1. BaSrBi (Imm2, no. 44), (100) slab, 7.7 Å film: PBEsol electron work function 2.53 eV
2. ordered W0.5Mo0.5Te2 (Pmn2_1, no. 31), two-dimensional (2D) nanosheet, 2 layers: r2SCAN+D3(BJ) electron work function 4.67 eV
3. MoReS3Se (Pm, no. 6): PBE+D3(BJ) V/N 17.6 Å3/atom
4. La3YO6 (Cm), neutral La vacancy (site 2 of 3), 30-atom cell, from the pure elements: r2SCAN+rVV10 (remark: doubtful: it includes the strain energy of another functional's geometry) ΔEf 13.69 eV
5. TiZrCN (P4/mmm, no. 123), neutral Ti monovacancy, 32-atom cell, from the pure elements: PET-MAD-S 1.6 (machine-learned potential) ΔEf 4.50 eV
6. Al3P2As (Imm2, no. 44), (100) slab, 3.9 Å film: HSE06 computed minimum direct band gap 3.120 eV
7. c-boron nitride: PBE formation energy -1.21 eV atom⁻¹; vs measured: formation enthalpy -266.9 kJ/mol (powder, 298.15 K, fluorine bomb calorimetry)
8. InGaSeTe (P3m1), sheet, 2 layers: LDA cleavage energy Ecl 0.16 J m⁻²
9. cadmium chloride (R-3m, no. 166), two-dimensional (2D) nanosheet, 5 layers: HSE06@PBE electron affinity χ 4.06 eV
10. Sn2Si2SSe7 (P1): PET-MAD-S 1.6 (machine-learned potential) formation energy -0.48 eV atom⁻¹
11. B1 potassium hydride, (110) slab, 11.9 Å film: rev-vdW-DF2 ionization potential (IP) 3.58 eV
12. K2Cd2O3 (P2_1/c, no. 14): PBE (remark: doubtful: it includes the strain energy of another functional's geometry) formation energy -1.11 eV atom⁻¹